{"formula": "LaIn3", "sg": "Pm-3m", "xc": "PET-OMAD-S (machine-learned potential)", "energy of formation [eV per atom]": -0.5, "expt.": "formation enthalpy = -0.5414 eV/atom (AuCu3 type, 298 K, DTA)"}
{"formula": "SnSSe", "sg": "P2_1/m", "case": "under biaxial strain of -1.6% in the (100) plane", "xc": "PBE+D3(BJ)", "volume [Å³ per atom]": 24}
{"formula": "GeSi2N4", "sg": "Pm", "case": "-1.2% biaxial strain in the (100) plane", "xc": "PBE0@PBE", "calculated smallest direct gap [eV]": 6.017}
{"formula": "Cs2AgInBr3Cl3", "sg": "Cmcm", "xc": "PBE", "remark": "doubtful: it includes the strain energy of another functional's geometry", "energy of formation [eV per atom]": -1.4}
{"formula": "maricite NaMnPO4", "case": "under biaxial strain of -1.5% in the (100) plane", "xc": "PBEsol", "remark": "not the ground state", "volume [Å³ per atom]": 12, "expt.": "unstrained NaMnPO4 (Pnma): volume = 11.46 Å³/atom (diffraction)"}
{"formula": "LaP5", "sg": "P2_1/m", "case": "under biaxial strain of -0.75% in the (001) plane", "xc": "PBEsol", "remark": "doubtful: this method may have relaxed the cell to another structure than the given one", "lattice constant a [Å]": 4.598, "lattice constant b [Å]": 9.536, "lattice constant c [Å]": 5.653, "density [g/cm³]": 4.162, "mean distance to the nearest neighbour [Å]": 2.315, "shortest distance from La to its first shell of neighbours [Å]": 2.882, "expt.": "LaP5 (P21/m): a = 4.885, b = 9.673, c = 5.577 Å (diffraction, on the paper's own axes)"}
{"formula": "HfTi3Nb2N6", "sg": "P4/mmm", "xc": "rev-vdW-DF2", "density of states within about 0.4 eV of the Fermi level [states/eV per atom]": 0.436}
{"formula": "W6C5", "sg": "C2/m", "xc": "LAK", "volume [Å³ per atom]": 11}
{"formula": "TaMoC2", "sg": "P-3m1", "xc": "PBE", "density of states within about 0.2 eV of the Fermi level [states/eV per atom]": 0.583, "mean Fermi velocity [10⁵ m/s]": 3.793, "Drude plasma energy (mean over directions) [eV]": 4.916, "Drude plasma energy (in the basal plane) [eV]": 5.023, "Drude plasma energy (along c) [eV]": 4.696, "resistivity times mean free path, ρλ (mean over directions) [10⁻¹⁶ Ω m²]": 9.010}
{"formula": "MgCdS2", "sg": "R-3m", "case": "under biaxial strain of -1.5% in the (0001) plane", "xc": "TASK", "mean electron mass [electron masses]": 0.35}
{"formula": "In2AlAs3", "sg": "C222_1", "xc": "PBE", "remark": "doubtful: it includes the strain energy of another functional's geometry", "energy relative to the I-4m2 order [meV/atom]": -9.097}
{"formula": "Li2IrS3", "sg": "C2/m", "xc": "PBE", "remark": "doubtful: it relaxed to a cell whose proportions differ from the given one's by over 8%; without LO-TO splitting", "top optical phonon [cm⁻¹]": 472}